First-principles data

wurtzite BeO, +1% uniaxial strain parallel to [1-100]; Tersoff (force field); cell volume per atom 7.5 Å3/atom; vs experiment: unstrained BeO (P63mc): volume 6.90 Å³/atom (diffraction)
Be4SeO7 in F-43m, cubic; PET-OMat-S+D3(BJ) (machine-learned potential); frequency of the lowest Γ-point optical mode (negative values denote imaginary frequencies) 159.3 cm-1
AlB2-type YB2; DFT (r2SCAN); bulk resistivity at room temperature 14.5 μΩ·cm; vs experiment: resistivity 39 μΩ cm (300 K)
CaAg2Zn2 in I4/mmm, tetragonal; SG4; cell volume per atom 19.5 Å3/atom
Sc2Se2Te in Immm, orthorhombic; DFT (PBEsol); bulk modulus K 45 GPa
CuGePTe in R3m, rhombohedral; vdW-DF3-opt2; cell volume per atom 23.4 Å3/atom
CsAg2RhF6 in R-3, rhombohedral; DFT (PBEsol) (remark: without LO-TO splitting); highest-frequency Γ mode without LO–TO splitting 499 cm-1
BaSrTiTe4 in P21/m; evGW0@r2SCAN; computed VBM–CBM gap 2.50 eV
ScAlN2 in P-4m2, +1% biaxial strain in the (110) plane; AM05; E_strain 1.038 meV per atom; average in-plane normal stress (+ tensile, − compressive) 1.435 GPa
Sr8RuPt3 in Pm-3m, cubic; hybrid DFT (HSE06); ΔE_f -0.35 eV per atom
CaAg5Ga in I-4m2, tetragonal; hybrid DFT (HSE06); ΔE_f -0.17 eV per atom
InGa2AsSb2 in P3m1; hybrid DFT (HSE06); frequency of the lowest Γ-point optical mode (negative values denote imaginary frequencies) 38.22 cm-1